trimanganese silicide [Pm3̄n, #223]; DFT (r2SCAN); density 6.28 g/cm³; energy above competing phases 111 meV/atom; cohesive energy 3.76 eV/atom; states at Fermi level 0.64 per eV per atom; vs measured: Mn3Si (high temperature form): density = 6.6 g/cm³ (pycnometry)
Fe3N2S [Cmc21]; DFT (r2SCAN); formation energy -0.2 eV/atom
SrAuSnF7 [Cmme]; DFT (r2SCAN); net magnetic moment 0.0 μB/atom
Cu₃Se₂ [P4̄2₁m, #113]; r2SCAN+rVV10 (remark: the magnetic order is undecided); net magnetic moment 0.1 μB/atom
MnO2 [P-31m]; r2SCAN+U; calculated least direct gap 1.17 eV; vs measured: MnO2 (P42/mnm): band gap = 0.26 eV (powder)
TaNbSb₂ [C2/m, #12]; r2SCAN+rVV10; density 10.07 g/cm³; energy above competing phases 48 meV/atom; cohesive energy 5.43 eV/atom; states at Fermi level 0.39 per eV per atom
Cu₂BeGeSe₄ [Pmn2₁, #31]; r2SCAN+rVV10; calculated band gap 0.3 eV
InTaO₂ [Pmm2, #25]; DFT (r2SCAN); volume 17 Å³/atom
Au₂AgGa [Pmc2₁, #26]; DFT (r2SCAN); volume 18 Å³/atom
Ni₃In₂O₆ [C2/m, #12]; r2SCAN+U; density 6.77 g/cm³
Co₃Cu₅(0001) slab [R3̄m, #166]; DFT (PBEsol); surface energy 1.8 J/m2
Ag₃NiNbO₅ [P1̄, #2]; r2SCAN+U (remark: the magnetic order is undecided); largest atomic moment 1.66 μB; magnetisation 0.17 T; lead of parallel spins over the best other order -1 meV per magnetic atom
Fe₄Ge₃ [R3̄m, #166]; DFT (r2SCAN); net magnetic moment 0.0 μB/atom
sulvanite Cu3NbTe4 [P-43m]; r2SCAN+rVV10; energy given off on taking up O2 6.44 eV per molecule; mass that the first step takes up as O2 5.0 %
Rb₆Co₂O₇(111̄) slab [P2₁/c, #14]; DFT (r2SCAN); surface energy 0.4 J/m2
CaMn3O4 [I-42m]; r2SCAN, by a search for non-collinear orders; net moment with spins free to turn 0.65 μB per formula unit
RhSeF [P6₃mc, #186]; DFT (r2SCAN); shear modulus 20 GPa; Young's modulus 52 GPa
MoSi3 [Fddd]; DFT (r2SCAN); volume 15 Å³/atom
NiCoMnMo₄B₇N₇SeS₇Cl₆ [P3̄, #147]; hybrid DFT (HSE06); calculated band gap 1.6 eV
thallium(I) orthosilicate [P4₂/n, #86]; DFT (r2SCAN); volume 20 Å³/atom
IrCuSi2 [Pmn21]; DFT (r2SCAN); density 9.35 g/cm³; energy above competing phases 145 meV/atom; cohesive energy 5.41 eV/atom; states at Fermi level 0.33 per eV per atom
Cr₂GeO₅ [P1̄, #2]; r2SCAN+U+rVV10; formation energy -2.2 eV/atom
CuMgO₂ [I4₁/amd, #141]; DFT (r2SCAN); bulk modulus 155 GPa
YVCo₃ [Pmmn, #59]; DFT (r2SCAN) (remark: the magnetic order is undecided); largest atomic moment 2.01 μB; magnetisation 0.00 T; size of the spin polarisation at Fermi level 0.00 %; lead of parallel spins over the best other order -10 meV per magnetic atom
Fe₂Au₅As₃ [Pm, #6]; r2SCAN+rVV10; volume 16 Å³/atom
As₂PoSe₂(101̄7) slab [R3̄m, #166]; r2SCAN+D4; surface energy 0.4 J/m2
TiTa2W2B4C3 [P-6m2]; DFT (PBEsol); shear modulus 266.3 GPa; Young's modulus 631 GPa
La₃NbS₅ [P6₃/mcm, #193]; r2SCAN+rVV10; largest atomic moment 1.13 μB; magnetisation 0.00 T; size of the spin polarisation at Fermi level 0.00 %; lead of parallel spins over the best other order -24 meV per magnetic atom
Mn5Ga2O8 [I-42m]; r2SCAN+U; volume 13 Å³/atom
Cu₃VS₃ [P1, #1]; r2SCAN+rVV10; volume 16 Å³/atom
La₂PtGe [P2₁/m, #11]; DFT (r2SCAN); volume 27 Å³/atom
V₉InSn₂ [P4/mmm, #123]; PBEsol+DMFT at 600 K with a fixed double counting, paramagnetic; paramagnet's gap by DMFT 0.0 eV; mass enhancement by DMFT 1.38; electronic heat capacity coefficient γ by DMFT, per formula unit 40.3 mJ/(mol K²); largest instantaneous local moment along one axis by DMFT 2.01 μB; paramagnet's largest lasting local moment along one axis by DMFT 0.44 μB